DFT results

platinum ditelluride (space group P63mc, hexagonal), atomically thin sheet, 1-layer
functional: HSE06+D3(BJ)
calculated band gap: 1.07 eV
experiment: PtTe2 (1T monolayer, P-3m1): band gap = 0.51 eV (monolayer, film, scanning tunneling spectroscopy)

CoSn4 (space group P4/nbm), (100) surface, 6.2 Å film
functional: r2SCAN+SOC
surface energy: 0.34 J/m²